First-principles data

DFT-PBE predicts that orthorhombic IrCo₅ (space group #38) (at 6 GPa) has a spin polarisation of the electronic states near the Fermi level of -22.04 % and a largest local magnetic moment (spin contribution) of 1.745 μB. PBE+D3(BJ) gives trigonal ordered Hf₀.₈Zr₀.₂Se₂ (space group #164) a volume per atom of 24.2 Å^3/atom. PBE+D3(BJ) gives t-Te (+1.5% isotropic strain within the (0001) plane) (remark: doubtful: the gap is so narrow that the bands may be crossed or inverted) a theoretical minimum vertical band gap of 0.117 eV. When unstrained Te (P3121) is measured, the band gap is 0.34 eV (crystalline Te). SevenNet-0 (machine-learned potential) predicts that rock-salt NaCl (space group Fm-3m) has a volume per atom of 23.0 Å^3/atom. In experiments on it, the volume is 21.99 Å³/atom (293 K, diffraction). DFT-PBE predicts that wurtzite GaN (space group #186) (ε = +2% along [1-100], all other strain components zero) has a wavenumber of the lowest-lying optical phonon at the Brillouin zone centre (negative if imaginary) of 137.3 cm^-1, an average ε_∞ of 6.151 and a polarization-averaged long-wavelength refractive index of 2.480. Experimentally, unstrained GaN (wurtzite, P63mc) has an electronic permittivity of 5.4 and a refractive index of 2.6 (at 360 nm, near band-gap wavelength). PET-OMat-S (machine-learned potential) gives rhombohedral ordered Ga₀.₇₅Al₀.₂₅As (space group #160) (+3% axial strain in the [1-100] direction) a volume per atom of 24.1 Å^3/atom. DFT-PBE gives tetragonal Pb₂SnTiO₆ (space group #123) a volume per atom of 13.2 Å^3/atom. DFT-PBEsol predicts that orthorhombic Ga₂AlP₂Sb (space group #44) (-1.5% isotropic strain within the (001) plane) has a volume per atom of 22.5 Å^3/atom. DFT (LDA) predicts that cubic CsMo₂Se₆ (space group #227) has a density of states within about 0.4 eV of the Fermi energy of 0.854 states/eV per atom. GFN1-xTB (tight binding) gives tetragonal SnPbSi₆ (space group #111) a second-order elastic constant C44 of 33.16 GPa, a Poisson's ratio ν_H in the Hill approximation of 0.326, an isotropic aggregate V_P of 5.212 km s⁻¹, a v_t (polycrystal) of 2.651 km s⁻¹ and a Debye temperature from elastic constants of 301.7 K. DFT-PBE gives monoclinic Sc₃AlO₆ (space group #8) (ε = +1.6% along [010], all other strain components zero) a mean NN distance of 1.981 Å, a shortest bond length from O to its first coordination sphere of 1.848 Å and a maximum first-shell bond length around oxygen of 2.382 Å. PET-MAD-S 1.6 (machine-learned potential) gives AgTaO3 (space group R-3c) a volume per atom of 12.0 Å^3/atom. When AgTaO3 (R3c) is measured, the volume is 12.10 Å³/atom (diffraction). DFT-PBEsol gives trigonal TiO₂ (space group #152) a volume per atom of 19.7 Å^3/atom. As measured, TiO2 (P42/mnm) has a volume of 10.39 Å³/atom (300 K, diffraction). PBE0 gives Lu2ScAlO6 (space group P4/mmm) a theoretical minimum vertical band gap of 4.943 eV. WC gives hexagonal TiTaN₂ (space group #187) a density of states within about 0.2 eV of the Fermi energy of 0.429 states/eV per atom and a ⟨v_F⟩ of 3.933 10⁵ m/s. DFT (LDA) gives trigonal Zn₂Cd₄Se₃Te₃ (space group #156) a volume per atom of 27.8 Å^3/atom. MACE-MPA-0 (machine-learned potential) gives rhombohedral Cu₃PO₄F₃ (space group #146) a second-order elastic constant C44 of 6.45 GPa, a Poisson's ratio ν_H in the Hill approximation of 0.356, an isotropic aggregate V_P of 3.657 km s⁻¹, a v_t (polycrystal) of 1.728 km s⁻¹ and a Debye temperature from elastic constants of 232.5 K. MACE-MPA-0+D3(BJ) (machine-learned potential) gives trigonal Mg₂HgZn₃S₆ (space group #156) an incompressibility of 66 GPa. HSE06@PBE gives trigonal K₂PtC₂ (space group #164) (shear strain of +1.8% between the [11-20] and [1-100] directions) a theoretical E_gap of 1.65 eV. DFT-PBEsol gives monoclinic WP₂ a density of states within about 0.2 eV of the Fermi energy of 0.292 states/eV per atom. r2SCAN+D3(BJ) predicts that orthorhombic AlB₇N₈ (space group #42) has a maximum first-shell bond length around aluminum of 1.651 Å. DFT-PBEsol gives hexagonal Ca₃FeN₃ (space group #176) (+0.5% isotropic strain within the (0001) plane) a magnetic moment per atom of 0.00 μB per atom. DFT-PBEsol predicts that FeB (space group Pnma) (-4.5% uniaxial strain along [100]) (remark: doubtful) has a tension-positive uniaxial stress of -5.031 GPa. DFT (r2SCAN) predicts that trigonal ThHf₂O₆ (space group #162) has a volume per atom of 14.1 Å^3/atom. DFT-PBEsol predicts that monoclinic RhPtCo₃Al₁₀ (space group #6) has an a of 4.982 Å, a b-axis lattice constant of 4.155 Å, a lattice parameter c of 11.51 Å, a D_calc of 5.300 g/cc, a mean NN distance of 2.439 Å and a conventional unit-cell parameter β of 101.7 °. MEAM (force field) gives tetragonal CrFe₂Co₂Ni₇ (space group #115) (remark: without LO-TO splitting) an ω_max(Γ) of 299 cm^-1. HSE06+D4 gives α-cristobalite SiO₂ (space group #92) a theoretical minimum vertical band gap of 7.371 eV. When SiO2 (P42/mnm) is measured, the optical gap is 8.75 eV (single crystal, 290 K, optical absorption threshold). DFT-PBEsol predicts that hexagonal Na₅LiSe₆ (space group #189) (-1.6% axial strain in the [001] direction) has an average transverse strain of 0.382 %. DFT-PBEsol predicts that tetragonal PbSnO₂Se (space group #107) has a D_calc of 8.291 g/cc, a mean NN distance of 2.382 Å, an a of 3.726 Å, a lattice parameter c of 12.60 Å and a mean distance between the selenium site and the 12 closest atoms of 3.271 Å. WC gives an isolated sheet of ZrS₂ (uniaxial strain ε_xx = -0.75%, x ∥ shortest lattice vector) a wavenumber of the lowest-lying optical phonon at the Brillouin zone centre (negative if imaginary) of 156.8 cm^-1. PBE+D3(BJ) predicts that monoclinic AgInBr₂I₂ (space group #10) has a formation energy from the elements of -0.76 eV/atom. DFT-PBE gives tetragonal GdCo₂Si₂ (space group #139) (+2.4% axial strain in the [001] direction) a magnetic moment per atom of 1.42 μB per atom.